Simulation summary

HSE predicts that GaHg<sub>2</sub>CuTe<sub>4</sub> [Pmn2<sub>1</sub>] has a calculated band gap of 0.64 eV.
G0W0 with spin-orbit coupling gives magnesium iodide [P4<sub>2</sub>/mnm] a calculated band gap of 4.10 eV.
HSE predicts that BiSr<sub>6</sub>S<sub>2</sub>ClF<sub>10</sub> [I4mm] has a calculated band gap of 1.34 eV.
HSE gives Pb<sub>4</sub>Te<sub>2</sub>SeS [R-3m] a calculated band gap of 0.94 eV.
Experimentally, La2O3 (C-form, Ia-3) has an optical gap of 5.6 eV (film, onset of strong absorption, UV absorption edge). HSE gives bixbyite lanthanum oxide a calculated band gap of 4.92 eV.
HSEsol gives VO [P63/mmc] a calculated band gap of 3.08 eV.
r2SCAN+rVV10 predicts that Bi<sub>4</sub>Cu<sub>3</sub>ThLaBa [Cc] has a calculated band gap of 0.54 eV.
DD-r2SCANH with spin-orbit coupling gives KCaCdAlS4 [Pc] a calculated band gap of 4.63 eV.
HSE predicts that Cs2Se6O12(SeO4) [P3] has a calculated band gap of 5.11 eV.
r²SCAN predicts that Nb<sub>7</sub>LaO<sub>19</sub> [P321] has a calculated band gap of 2.64 eV.
r2SCANh predicts that Sc<sub>3</sub>LuSe<sub>4</sub> [Pm-3m] has a calculated band gap of 0.00 eV.
r2SCANh gives La6AgIn3Te2Se12 [P3] a calculated band gap of 2.25 eV.
DD-r2SCANH with spin-orbit coupling predicts that GaBiBa<sub>4</sub>Sb<sub>2</sub>O<sub>12</sub> [P4/m] has a calculated band gap of 2.55 eV.
r²SCAN gives RhAgS<sub>2</sub> [R-3m] a calculated band gap of 0.91 eV.
HSE gives CsHgGaSe3 [C2/c] a calculated band gap of 1.95 eV.
HSE gives TiBa<sub>2</sub>PoO<sub>6</sub> [R3] a calculated band gap of 3.78 eV.
HSE gives Ti<sub>4</sub>Cu<sub>12</sub>SiO<sub>16</sub> [I23] a calculated band gap of 3.34 eV.
HSE gives Ca3LaHfTaO9 [P21/c] a calculated band gap of 5.14 eV.
HSE predicts that InNaSb<sub>2</sub> [P-42<sub>1</sub>m] has a calculated band gap of 0.70 eV.
When Mo0.25W0.75S2 (alloy, P63/mmc) is measured, the optical gap is 1.9 eV (1 layer, reflectance contrast at room temperature). DD-RSH-CAM with spin-orbit coupling gives W3MoS8 [P-6m2] a calculated band gap of 1.36 eV.
r²SCAN gives Au<sub>6</sub>ThRa<sub>2</sub> [P6/mmm] a calculated band gap of 0.00 eV.
HSE gives MgBe2H6 [P-31m] a calculated band gap of 4.08 eV.
HSE gives In<sub>4</sub>Ca<sub>2</sub>As<sub>3</sub>P [P3m1] a calculated band gap of 0.75 eV.
r²SCAN predicts that VTl<sub>3</sub>Se<sub>4</sub> [Pnma] has a calculated band gap of 1.61 eV.
HSE predicts that InNa<sub>5</sub>Se<sub>4</sub> [Pbca] has a calculated band gap of 2.81 eV.
r²SCAN gives β1-ZnNi a calculated band gap of 0.00 eV.
r²SCAN predicts that V2Mn5Co2Ga3 [Immm] has a calculated band gap of 0.00 eV.
r2SCAN+rVV10 predicts that TiNiSb [F-43m] has a calculated band gap of 0.00 eV.
DD-RSH-CAM with spin-orbit coupling gives In<sub>4</sub>LaRbI<sub>8</sub> [P1] a calculated band gap of 2.99 eV.
HSE gives In<sub>5</sub>Ni<sub>3</sub>Zn<sub>2</sub>Li<sub>5</sub>O<sub>15</sub> [Imm2] a calculated band gap of 3.26 eV.
HSE gives Ca2PtO4 [Pbam] a calculated band gap of 2.81 eV.
HSE predicts that CuBSe2 [Pna21] has a calculated band gap of 2.61 eV.